We ran DFT (PBEsol) on cubic Mg-Y-Au-Cu compound MgYAuCu in F-43m and found that its ΔHf is -0.5 eV per atom. We ran rVV10 on a freestanding sheet of trigonal Fe2Ga2S5 (iron gallium sulfide) in P-3m1 (2-layer) (remark: not the ground state) and found that its cleaving energy is 0.3 J/m^2. When a neutral Cl vacancy (2-fold site) in KAgCl3 in C2/c (30-atom cell) is calculated with hybrid DFT (HSE06), the calculated HOMO-LUMO gap is 0.000 eV and the largest local magnetic moment (spin contribution) is 0.258 μ_B. When a (0 0 1) slab of monoclinic Ca2RhF8 (calcium rhodium fluoride) in C2/m (12.7-Å-thick slab) is calculated with HSE12s (remark: doubtful: this k-mesh is coarse for a metal), the VBM depth below vacuum is 8.6 eV. When a neutral Au interstitial in ZrAuGe2 in C2/m (32-atom cell) is calculated with optB88-vdW, the DOS within ~0.4 eV of EF is 0.397 states/eV per atom. We ran hybrid DFT (HSE06) on cadmium at the sodium position in tetragonal NaAgIn2Te4 (sodium silver indium telluride) in I-4 (sublattice concentration 1/4) and found that its calculated maximum bandgap in the neighbourhood of the Fermi energy is 1.174 eV and its calculated HOMO-LUMO gap is 0.000 eV. When a (0 1 0) slab of orthorhombic Eu-Ir-Sn compound EuIrSn2 in Cmcm (5.5-Å-thick slab) is calculated with DFT (PBEsol), the specific surface energy is 0.8 J/m^2. We ran PBEsol+SOC on NdIrP in I41md and found that its DOS within ~0.2 eV of EF is 1.995 states/eV per atom, its largest local magnetic moment (spin contribution) is 2.897 μ_B and its maximum magnitude of the site-projected orbital moment is 1.973 μ_B. When Pb substituting for Sb (site 2 of 2) in La8Sb5Te in I-4 (1 in 10) is calculated with DFT (r2SCAN), the unit-cell parameter a is 9.720 Å, the c-axis length is 9.750 Å, the mean distance between the dopant and its 8 nearest neighbours is 3.393 Å and the volume change per atom is 0.543 %. We ran DFT (r2SCAN) on a (1 1 0) slab of monoclinic BaAuO2 (barium gold oxide) in C2/m (8.8-Å-thick slab) and found that its mean NN distance is 2.157 Å, its distance between the top and bottom atomic planes of the slab is 7.832 Å and its closest atom–atom distance is 1.931 Å. We ran PET-OMat-S (machine-learned potential) on hexagonal Ti6BP2 in P-62m and found that its c44 is 115.1 GPa, its Voigt-Reuss-Hill Poisson ratio ν_VRH is 0.228, its longitudinal sound velocity vl (polycrystalline) is 7.806 km s⁻¹, its transverse sound velocity vt of the polycrystalline aggregate is 4.635 km s⁻¹ and its θD^el is 633.0 K. When a (0 0 1) slab of monoclinic SrPO3F in P21/c (6.9-Å-thick slab) is calculated with r2SCAN+D3(BJ)-ATM, the VBM depth below vacuum is 7.2 eV. We ran PET-OMAD-S (machine-learned potential) on tetragonal LiAg2PSe4 in I-42m and found that its θD^el is 176.8 K. When lead at the aluminum position (next to 6 Al, 2 Cu, 1 Mo and 3 W) in tetragonal W-Mo-Cu-Al compound W3MoCu2Al10 in P4/mmm (sublattice concentration 1/20) is calculated with r2SCAN+SOC, the DOS within ~0.4 eV of EF is 0.193 states/eV per atom. When the neutral zinc vacancy in monoclinic Mg4CdZnO6 (magnesium cadmium zinc oxide) in C2/m (48-atom cell, chemical potentials of the pure elements) is calculated with hybrid DFT (HSE06) (remark: doubtful: it includes the strain energy of another functional's geometry), the energy of formation is 6.3 eV. When a (0 1 0) slab of orthorhombic CaSn2Te3 (calcium tin telluride) in Immm (9.4-Å-thick slab) is calculated with hybrid DFT (HSE06), the electron affinity χ is 3.4 eV. When tetragonal Nb-Ni-Cu compound Nb6NiCu in I4/mmm is calculated with hybrid DFT (HSE06), the DOS within ~0.4 eV of EF is 0.741 states/eV per atom. We ran r2SCAN+SOC on the neutral sulfur vacancy (site 1 of 2) in tetragonal CaLa5S8 (calcium lanthanum sulfide) in I-4 (28-atom cell, chemical potentials of the pure elements) (remark: doubtful: it includes the strain energy of another functional's geometry) and found that its energy of formation is 4.5 eV. We ran DFT (r2SCAN) on the (110) surface of ZrSnTe4 in Imma (14.0 Å film) and found that its mean NN distance is 2.842 Å, its distance between the top and bottom atomic planes of the slab is 12.76 Å and its closest atom–atom distance is 2.745 Å. When a slab model of the (10-10) surface of Li3YAs2 (lithium yttrium arsenide) (film thickness ~11 Å, plane indexed on the ordered lattice, In replacing the outermost Li atoms) is calculated with vdW-DF-cx, the workfunction is 4.7 eV. We ran AM05 on MnPd2In in Fm-3m and found that its DOS within ~0.2 eV of EF is 0.481 states/eV per atom, its mean Fermi speed is 7.072 10⁵ m/s, its degree of spin polarisation around EF is -23.49 % and its largest local magnetic moment (spin contribution) is 3.903 μ_B. Measurements on it find an ordered moment of 4.3 μB (powder, for Mn, neutron diffraction). When monoclinic MgTaVO6 (magnesium tantalum vanadium oxide) in Cm is calculated with rSCAN (remark: doubtful: the cell and its end members may not have kept one structure), the alloy formation enthalpy from the C2/m parent compounds MgV2O6 and MgTa2O6 is 11.54 meV atom⁻¹. When monoclinic Ti6C3N2 in C2/m is calculated with DFT (PBEsol), the DOS within ~0.4 eV of EF is 0.350 states/eV per atom, the arithmetic mean of the Voigt and Reuss shear moduli is 171.4 GPa, the Young's modulus (Voigt–Reuss–Hill average) is 412.5 GPa, the Voigt-Reuss-Hill Poisson ratio ν_VRH is 0.203, the longitudinal sound velocity vl (polycrystalline) is 9.565 km s⁻¹ and the transverse sound velocity vt of the polycrystalline aggregate is 5.837 km s⁻¹. When Ti substituting for Sb in Na2ScSbTe4 in P2/m (1 in 4) is calculated with DFT (r2SCAN), the unit-cell parameter a is 7.464 Å, the unit-cell edge length b is 4.292 Å, the c-axis length is 7.867 Å, the mean distance between the dopant and its 6 nearest neighbours is 2.890 Å and the volume change per atom is -1.817 %.